Simulation summary

orthorhombic MgH2OCl2(001) slab in Pnma, orthorhombic, 16.9 Å thick | HSE12 | E_vac − E_VBM: 6.84 eV
monoclinic ordered Sr0.2Ca0.8S(010) slab in C2/m, monoclinic, 8.1 Å thick | r2SCAN meta-GGA | E_vac − E_VBM: 4.61 eV
tetragonal TiRb2Cl4Br2(100) slab in I4/mmm, tetragonal, 3.6 Å thick | DFT-LDA | E_vac − E_VBM: 6.54 eV
monoclinic ZnCd2PbSe4(010) slab in Cm, monoclinic, 8.5 Å thick | r2SCAN meta-GGA | E_vac − E_VBM: 5.50 eV
CrCl3, sheet | AM05 | E_vac − E_VBM: 6.27 eV
orthorhombic ZrLi2O3(010) slab in Cmmm, orthorhombic, 9.5 Å thick | HSEsol | E_vac − E_VBM: 7.06 eV
trigonal GaHgTeI in P3m1, trigonal, isolated sheet, 3-layer-thick film | optB88-vdW (remark: doubtful) | E_vac − E_VBM: 4.60 eV
tetragonal SnCd2GeAs4(100) slab in I-42m, tetragonal, 11.8 Å thick | r2SCAN meta-GGA | E_vac − E_VBM: 5.16 eV
monoclinic MoWS3Se in Cm, monoclinic, isolated sheet, 2-layer-thick film | r²SCAN+D3(BJ) (remark: doubtful) | E_vac − E_VBM: 5.83 eV
tetragonal ScLiK2Cl6(100) slab in I4/m, tetragonal, 6.9 Å thick | r2SCAN meta-GGA | E_vac − E_VBM: 6.76 eV
InGa3N2As2 in R3m, (11-20) surface, 5.4 Å film | r2SCAN meta-GGA | E_vac − E_VBM: 5.10 eV
rhombohedral ZnCN2(10-10) slab in R-3m, rhombohedral, 9.3 Å thick | HSE06 hybrid DFT | E_vac − E_VBM: 5.68 eV
rhombohedral ThSrCl6(10-10) slab in R-3, rhombohedral, 5.9 Å thick | SOGGA | E_vac − E_VBM: 7.41 eV
orthorhombic GaO(100) slab in Immm, orthorhombic, 9.8 Å thick | OFR2 | E_vac − E_VBM: 4.73 eV
orthorhombic Ag2SeO4(001) slab in Fddd, orthorhombic, 9.4 Å thick | HISS | E_vac − E_VBM: 8.11 eV
monoclinic As2O3 in P21, monoclinic, isolated sheet, 2-layer-thick film | HSE12 | E_vac − E_VBM: 6.93 eV
monoclinic KAs2(010) slab in C2/m, monoclinic, 10.9 Å thick | r2SCAN meta-GGA | E_vac − E_VBM: 3.44 eV
hexagonal ZrSe2 in P63mc, hexagonal, isolated sheet, 2-layer-thick film | rev-vdW-DF2 (remark: doubtful) | E_vac − E_VBM: 5.75 eV; vs experimental value: ZrSe2 (P-3m1): ionisation energy 6.12 eV (single crystal, (001) face, photoemission)
monoclinic AlGa2AsTe3(010) slab in Cm, monoclinic, 6.1 Å thick | r2SCAN meta-GGA | E_vac − E_VBM: 4.76 eV
orthorhombic InBiSe3(001) slab in Pnma, orthorhombic, 13.5 Å thick | GAM | E_vac − E_VBM: 5.38 eV
tetragonal MnSr2TeO6(100) slab in I4/m, tetragonal, 11.2 Å thick | HSE06 hybrid DFT (remark: not the ground state) | E_vac − E_VBM: 6.19 eV
monoclinic Ga4InNAs4(010) slab in Cm, monoclinic, 7.8 Å thick | r2SCAN meta-GGA | E_vac − E_VBM: 5.28 eV
AlAg2F5, film with its surfaces parallel to the (010) planes, ~14 Å thick, indexed on the ordered crystal's axes, outermost F replaced by Br | GGA-PBEsol | E_vac − E_VBM: 6.45 eV
orthorhombic AlYN2(010) slab in Pna21, orthorhombic, 10.5 Å thick | HSE06 hybrid DFT | E_vac − E_VBM: 4.50 eV